PBE0@PBE gives 2H-AlN (ε_biax = +2% in the (0001) plane) a calculated minimum direct band gap of 5.807 eV. When unstrained AlN (P63mc) is measured, the band gap is 6.3 eV (direct).
DFT (PBEsol) gives CuAu-I ordered In₀.₅Ga₀.₅As (remark: doubtful) an elastic stiffness c44 of 41.75 GPa, a VRH Poisson's ratio of 0.289, an empirically predicted hardness HV of 4.560 GPa, a polycrystalline longitudinal sound velocity of 4.309 km/s, a speed of sound (shear waves, polycrystal) of 2.348 km/s and an elastic Debye temperature θD of 265.5 K.
DFT (PBEsol) predicts that Ba1 O6 Sn1 Sr1 Ti1 [I4̄, no. 82] has an average volume per atom of 13.0 Å³ per atom.
r²SCAN+rVV10 predicts that Ag3 Pt3 Si2 [Pmmm, no. 47] (remark: doubtful: it includes the strain energy of another functional's geometry) has a formation enthalpy of -0.05 eV atom⁻¹.
r²SCAN+D3(BJ) predicts that ordered TiSe₀.₇₅Te₁.₂₅ [Pm, no. 6] has a formation enthalpy of -1.00 eV atom⁻¹.
DFT-LDA gives 1T-HfSe2 [P-3m1] an average volume per atom of 23.2 Å³ per atom.
DFT (PBEsol) predicts that Sc3In2N5 [I4/mmm] has a formation enthalpy of -1.18 eV atom⁻¹.
DFT (PBEsol) predicts that RuNiSi4 [P4/mmm] has a D_calc of 5.429 g cm⁻³, an average nearest-neighbor distance of 2.354 Å, a lattice parameter a of 3.841 Å, a c-axis length of 5.642 Å and an average Ru-site bond length (8 nearest neighbors) of 2.429 Å.
GW (G0W0@PBEsol) predicts that ordered Ga₀.₅Al₀.₅As [P3m1, no. 156] (ε_biax = +3.6% in the (0001) plane) has a calculated band gap of 0.97 eV.
PET-MAD-S 1.6+D3(BJ) (machine-learned potential) gives zinc-blende ZnS [F-43m] an average volume per atom of 19.3 Å³ per atom. In the lab, it shows a volume of 19.84 Å³/atom (diffraction).
PBE+D3(BJ) predicts that Re1 S1 Te1 [R3m, no. 160] has an average volume per atom of 20.1 Å³ per atom. Experimentally, Re1 S1 Te1 (F-43m) has a volume of 21.11 Å³/atom (296 K, diffraction).
SevenNet-0 (machine-learned potential) gives HgZn4S5 [R3m] an incompressibility of 64 GPa.
HSE06@PBE gives ordered MgSn₀.₅Ge₀.₅O₃ [R3, no. 146] (ε_biax = +2% in the (112̄0) plane) a calculated band gap of 3.50 eV.
HSE06 hybrid DFT gives a sheet of SnGeSb4Te8 (+1.6% uniaxial strain in its plane, at right angles to a shortest lattice vector, other dimensions held) (remark: doubtful: the step to a band edge, which was taken from another method's bands, may not hold here) a calculated minimum direct band gap of 0.473 eV.
SevenNet-0 (machine-learned potential) predicts that Cu1 In1 O2 [P4mm, no. 99] has an average volume per atom of 13.8 Å³ per atom. Experimentally, Cu1 In1 O2 (R-3m) has a volume of 13.60 Å³/atom (diffraction).
GW (G0W0@PBEsol) predicts that cubic perovskite LaAlO₃ (ε_biax = -1.5% in the (110) plane) has a calculated band gap of 4.80 eV. Measurements on unstrained LaAlO3 (perovskite, R-3c) find a band gap of 5.6 eV.
DFT (PBE) gives Br3 Ni1 Rb1 [P6₃/mmc, no. 194] a net magnetization of 0.40 μB per atom.
DFT (PBE) gives Br2 Cs1 I1 Pb1 [Amm2, no. 38] (+3% uniaxial strain parallel to [100]) a hole effective mass (harmonic mean over directions) of 0.188 mₑ.
DFT (PBEsol) gives CO2 [C2] (-1.5% biaxial strain in the (001) plane) an average volume per atom of 9.0 Å³ per atom. Experiment gives unstrained CO2 (Pa-3) a volume of 14.82 Å³/atom (150 K, diffraction).
DFT (PBEsol) gives Be1 C1 Sn1 Te1 [R3m, no. 160] a calculated band gap of 0.00 eV.
DFT (PBE) gives Co3 Fe4 Ni1 [Im3̄m, no. 229] a lattice parameter a of 5.684 Å, a D_calc of 8.300 g cm⁻³, an average nearest-neighbor distance of 2.461 Å, a distance from iron to the closest atom in its first coordination shell of 2.461 Å and a maximum first-shell bond length around iron of 2.461 Å.
DFT (PBE) gives Hf1 N4 V2 W1 [P3m1, no. 156] (pressure: 4.5 GPa) an average volume per atom of 9.7 Å³ per atom.
DFT (PBE) gives ordered PbZr₀.₅Ti₀.₅O₃ [R3m, no. 160] a ΔE relative to Amm2 of -1.78 meV atom⁻¹.
PET-OMat-S (machine-learned potential) predicts that Cd1 Cu1 O8 W2 [P2, no. 3] has a lowest ω_opt(Γ) (< 0 if imaginary) of 74.33 cm-1.
r²SCAN+D3(BJ) predicts that B4 N3 P1 [Pmm2, no. 25] (remark: doubtful: it includes the strain energy of another functional's geometry) has a formation enthalpy of -0.61 eV atom⁻¹.
PET-OMat-S+D3(BJ) (machine-learned potential) predicts that Sb2Se2Te [R-3m] (+2% biaxial strain in the (0001) plane) has a lowest ω_opt(Γ) (< 0 if imaginary) of 63.62 cm-1.
r2SCAN meta-GGA gives Al2 Hf1 O6 Sr1 [R32, no. 155] a lowest ω_opt(Γ) (< 0 if imaginary) of -229.8 cm-1.
DFT (PBE) predicts that O4 Ti1 V1 [Imm2, no. 44] has an average volume per atom of 11.4 Å³ per atom.
DFT (PBEsol) gives 9R-BaMnO₃ [R3̄m, no. 166] (remark: not the ground state; doubtful: the gap is so narrow that the bands may be crossed or inverted) a calculated band gap of 0.13 eV.
PW91 gives Al1 Bi3 Ga2 [I4̄m2, no. 119] (remark: doubtful) a DOS near EF (about ±0.2 eV) of 0.060 states/eV per atom.
PET-OMat-S (machine-learned potential) gives Sn [Pm3̄m, no. 221] an incompressibility of 47 GPa. In the lab, Sn (I41/amd) shows a bulk modulus of 53 GPa.
PBE+D3(BJ) predicts that hcp Mg [P6₃/mmc, no. 194] has a lowest ω_opt(Γ) (< 0 if imaginary) of 137.3 cm-1.